{"compound": "RuIrCo", "space_group": "No. 44", "system": "-1.6% uniaxial deformation along [001]", "method": "GGA-PBE", "a-axis lattice constant [Å]": 2.678, "cell parameter along the b axis [Å]": 3.722, "lattice constant c [Å]": 7.767, "density [g/cm^3]": 15.11, "⟨dNN⟩ [Å]": 2.577, "shortest Co–X distance (X in the first shell) [Å]": 2.591}
{"compound": "GeSn4", "space_group": "R-3m", "system": "+2.4% uniaxial strain along [010]", "method": "GGA-PBEsol", "DOS near EF (about ±0.2 eV) [states/eV per atom]": 0.089}
{"compound": "Ag2Mg2CO", "space_group": "No. 160", "system": "ε_biax = -0.8% in the (0001) plane", "method": "SevenNet-l3i5 (machine-learned potential)", "E_strained − E_unstrained [meV per atom]": 0.797, "average in-plane stress (tensile positive) [GPa]": -0.998}
{"compound": "ordered Sn0.5Si0.5S2", "space_group": "No. 115", "method": "DFT-LDA", "min. optical phonon freq. at Γ (imag. as negative) [cm-1]": 47.08}
{"compound": "ordered WS0.5Se1.5", "space_group": "No. 187", "method": "PBE+D3(BJ)", "V/N [Å³/atom]": 19.2}
{"compound": "ordered Sc0.6In0.4N", "space_group": "No. 139", "system": "+2.25% uniaxial deformation along [001]", "method": "SevenNet-0 (machine-learned potential)", "E_strained − E_unstrained [meV per atom]": 4.305, "axial stress under uniaxial loading (tensile positive) [GPa]": 4.968}
{"compound": "rhombohedral MoS2", "system": "+2.25% (0001) biaxial strain, out-of-plane dimension fixed", "method": "GFN1-xTB (tight binding)", "remark": "doubtful: it relaxed to a cell whose proportions differ from the given one's by over 8%", "E_strained − E_unstrained [meV per atom]": 10.56, "average in-plane stress (tensile positive) [GPa]": 4.063}
{"compound": "IrMnCoSi", "space_group": "F-43m", "method": "GGA-PBE", "net spin moment [Bohr magnetons per atom]": 1.25}
{"compound": "RhCuAl2", "space_group": "Fm-3m", "method": "GGA-PBE", "compression modulus [GPa]": 156}
{"compound": "KYMn2O6", "space_group": "No. 187", "method": "GGA-PBE", "maximum spin magnetic moment on a single atom [μ_B]": 2.678}
{"compound": "LaYRh6Sn4", "space_group": "P6/mmm", "method": "rev-vdW-DF2", "formation enthalpy [eV per atom]": -0.44}
{"compound": "FePd", "space_group": "No. 194", "method": "GGA-PBEsol", "net spin moment [Bohr magnetons per atom]": 1.57, "measured": "Fe0.5Pd0.5 (alloy, Fm-3m): saturation moment per atom 1.586 μB"}